DFT results

Calculations on tetragonal AgNaSiTe4Zn in I-4 with PBEsol (remark: without LO-TO splitting) yield a highest optical phonon frequency at Γ of 345 1/cm.

Calculations on InGa3AlP5 in Imm2 with PBEsol (remark: doubtful) yield a total (electronic + ionic) dielectric constant of 12.6.

Calculations on CsK2RbAu2P2 in Pm (+1% biaxial strain in the (001) plane) with PBEsol yield a calculated lowest direct bandgap of 0.912 eV.

With HISS, we obtain for cubic cobalt germanide (CoGe2) in Fm-3m an electronic density of states near the Fermi level (within about 0.2 eV) of 0.345 states/eV per atom and a mean magnitude of the group velocity on the Fermi surface of 8.653 10⁵ m/s.

With r²SCAN+SOC, we obtain for monoclinic tungsten tantalum nitride (W3TaN4) in Pm a ΔE_f of -0.27 eV atom⁻¹.

Calculations on cubic intermetallic PtCu3 in Pm-3m (biaxially strained by -1.2% in the (001) plane) with PBEsol (remark: without LO-TO splitting) yield a highest optical phonon frequency at Γ of 247 1/cm.

With r2SCAN, we obtain for CuGa3P2Te2 in P-4m2 (remark: doubtful) an electron band mass of 0.16 m_e.

With N12, we obtain for hexagonal B2V (-1.5% axial strain in the [0001] direction) a wavenumber of the lowest-lying optical phonon at the Brillouin zone centre (negative if imaginary) of 505.7 1/cm.

With HSE06, we obtain for Mg3Cd3HfO8 in C2/m a calculated energy gap of 2.55 eV.

Calculations on beta-InSe (-1% axial strain in the [11-20] direction) with PET-OMAD-S+D3(BJ) (machine-learned potential) (remark: without LO-TO splitting) yield a highest optical phonon frequency at Γ of 231 1/cm. When unstrained InSe (P63/mmc) is measured, the highest zone-centre phonon is 227 cm⁻¹ (micro-Raman at room temperature).

Calculations on tetragonal tantalum cobalt germanide (TaCoGe) in P4/nmm (+1.5% axial strain in the [001] direction) with HISS yield a calculated energy gap of 0.00 eV.

Calculations on tetragonal intermetallic Zr2RuZn in P4/mmm with PBEsol yield an incompressibility of 149 GPa.

Calculations on hexagonal scandium hafnium boride (ScHf2B6) in P6/mmm with r²SCAN+rVV10 yield an electronic density of states near the Fermi level (within about 0.2 eV) of 0.144 states/eV per atom.

With HSE06, we obtain for hexagonal CLa2Se in P6_3/mmc a mean atomic volume of 24.9 Å³/atom.

With r2SCAN, we obtain for hexagonal O5SeTi6 in P-62m (biaxially strained by -1% in the (10-10) plane) (remark: without LO-TO splitting) a highest optical phonon frequency at Γ of 503 1/cm.

Calculations on Sc2Al3Ge in R-3m with HISS yield a calculated energy gap of 0.00 eV.